δ-Ni2Al3, (10-10) face, slab thickness = 10.5 Å / PBEsol (remark: doubtful: it includes the strain energy of another functional's geometry) / surface energy σ: 2.4 J/m²
NbVMo2S8 (P-6m2), neutral V interstitial, 36-atom cell / rVV10 / average DOS within approximately ±0.4 eV of the Fermi level: 0.397 states/eV per atom / spin polarization ratio near the Fermi energy: -5.87 % / total spin moment per cell: 4.221 μB / maximum site-projected spin moment: 1.549 μB
tetragonal NaAgCl2 (sodium silver chloride) (P4/mmm, No. 123), S_{Cl} center (next to 4 Ag and 2 Na), on 1 of 16 sublattice sites / PBEsol / ΔE_sub: 1.6 eV
rhombohedral Cd2Hg2SeTe3 (R3m, No. 160), (11-20) face, slab thickness = 9.3 Å / PBE+D3(BJ) / E_vac − E_CBM: 4.0 eV
SrSO3 (P21/m), (010) surface, 15.7 Å film / HSE06@PBE / E_vac − E_CBM: 1.3 eV
orthorhombic HfNb3N4 (hafnium niobium nitride) (Imm2, No. 44), (100) face, slab thickness = 7.5 Å / r2SCAN / work function Φ: 4.0 eV
cubic IrInBi intermetallic (F-43m, No. 216), (110) face, slab thickness = 6.8 Å / r2SCAN / average DOS within approximately ±0.2 eV of the Fermi level: 0.641 states/eV per atom
tetragonal SnSi2 (tin silicide) (I4/mmm, No. 139) / PBE / calculated bandgap energy: 0.0 eV
hexagonal LuYIr6C4 (lutetium yttrium iridium carbide) (P6/mmm, No. 191) / PBE / average DOS within approximately ±0.4 eV of the Fermi level: 0.477 states/eV per atom
zinc-blende MgSe (F-43m, No. 216), (110) face, slab thickness = 8.4 Å / HSE06@PBE / valence band maximum below the vacuum level: 7.0 eV
Sn2GeSSe5 (Cm) / r2SCAN / orientationally averaged effective hole mass (harmonic average): 0.821 m_0
trigonal SnSi5C4Ge2 (P3m1, No. 156), P_{Ge} center (3-fold site), P doping level: 12.5% / PBEsol / average DOS within approximately ±0.4 eV of the Fermi level: 0.187 states/eV per atom
Ti2TaWCo8 (P3m1) / vdW-DF-C09 (remark: doubtful: it includes the strain energy of another functional's geometry) / formation energy per atom: -0.2 eV/atom
cubic Co (Fm-3m, No. 225) / r2SCAN / net magnetic moment μ: 1.8 μB per atom [lab value: saturation moment per atom = 1.7 μB (fcc, bulk phase value)]
spinel ZnIn2O4 (Fd-3m, No. 227) / AM05 (remark: doubtful) / orientationally averaged effective hole mass (harmonic average): 1.657 m_0
monoclinic HfPtSSe3 (Cm, No. 8), two-dimensional (2D) nanosheet, thickness of 4 layers / LDA / calculated bandgap energy: 0.3 eV
CuPt-type In0.5Ga0.5P, (11-20) face, slab thickness = 8.0 Å / PBEsol / E_vac − E_CBM: 4.1 eV
monoclinic Al3In2P3Sb2 (Cm, No. 8) / PBE / formation energy per atom: -0.3 eV/atom
trigonal LaYO3 (lanthanum yttrium oxide) (P3m1, No. 156), (11-20) face, slab thickness = 7.6 Å / PBE0@PBE / calculated minimum direct energy gap: 5.286 eV
Zn2SiGeN4 (Pc) / PET-OMat-S (machine-learned potential) / G_H: 104.6 GPa / Young's modulus (Voigt–Reuss–Hill average): 261.5 GPa / highest zone-center phonon frequency of the computed cell: 838.6 cm⁻¹ / ν_VRH: 0.250 / polycrystalline P-wave velocity: 7.653 km s⁻¹ / transverse elastic wave velocity in the polycrystal: 4.419 km s⁻¹
tetragonal ordered W0.5Mo0.5B (I-4m2, No. 119) / MACE-MPA-0 (machine-learned potential) / G_H: 208.2 GPa / Young's modulus (Voigt–Reuss–Hill average): 535.5 GPa / elastic constant C11: 657.4 GPa / elastic constant C12: 289.6 GPa / elastic constant C13: 317.2 GPa / elastic constant C33: 594.2 GPa
tetragonal ordered LiI0.5Cl0.5 (P4/mmm, No. 123) / HSE06 / calculated bandgap energy: 5.6 eV
tetragonal PtNiAl2 intermetallic (I4/mmm, No. 139), Ga_{Pt} center, on 1 of 8 sublattice sites / PBEsol / average DOS within approximately ±0.4 eV of the Fermi level: 0.353 states/eV per atom
α-SnSe (Pnma), sheet, 4 layers / HSE06@PBE / valence band maximum below the vacuum level: 4.6 eV [lab value: SnSe (orthorhombic (GeS-type, Pnma)): ionisation energy = 4.92 eV ((100) face, XPS secondary cut-off)]